Simulation summary

delafossite CuAlO2 in R-3m by HSE06+BSE (remark: doubtful: the reference from which the result counts may be unsound) => binding energy of the lowest direct exciton 0.579 eV
Ga₂Al₃InN₆ in P1 by PET-OMAD-S (machine-learned potential) => volume 11.5 Å³/atom
Ti₂V₃N₅ in P-6m2 by DFT-LDA (remark: doubtful: it includes the strain energy of another functional's geometry) => formation energy -1.63 eV/atom
PbSiN₂ in I-42d, lattice fixed to that of CaSiN₂ by WC => calculated band gap 0.31 eV
Ga₂Al₂NSb₃ in Cm by GGA-PBEsol => volume 22.9 Å³/atom
ScOs2Ge2 in I4/mmm by r²SCAN => elastic constant C33 259.1 GPa, elastic constant C44 45.80 GPa, Poisson's ratio (Hill average) 0.362, longitudinal speed of sound in a polycrystal 4.685 km/s, transverse speed of sound in a polycrystal 2.180 km/s, elastic Debye temperature 284.3 K
AlCo₃Ag in R3m by r²SCAN => volume 12.8 Å³/atom
Cd₂PbSiAs₄ in I-42m by r²SCAN => volume 26.9 Å³/atom
CsZnInCl6 in P312 by SevenNet-0 (machine-learned potential) => lowest optical phonon at the zone centre (negative if imaginary) 44.79 cm⁻¹
CrP₂Se₆ in R3 by DFT-LDA => net magnetic moment 0.22 μB/atom
Ta2MoGa2 in P4/mbm by TPSS => density of states within about 0.2 eV of the Fermi level 0.284 states/eV per atom
InGa3BAs5 in R3m, at 6 GPa by mBEEF => volume 20.6 Å³/atom
beta-W-type Nb₃In by WC => calculated band gap 0.00 eV; vs observed: band gap = 0 eV (a metal, no gap)
La₂LuSn₂ in Immm by SevenNet-l3i5 (machine-learned potential) => volume 32.1 Å³/atom
Ca₂MgCu₄Ga₃ in P-4m2 by rMS-RPBEl => density of states within about 0.2 eV of the Fermi level 0.433 states/eV per atom
La2S2Se in R-3m by PET-OMat-S+D3(BJ) (machine-learned potential) (remark: without LO-TO splitting) => highest zone-center phonon frequency 248 cm-1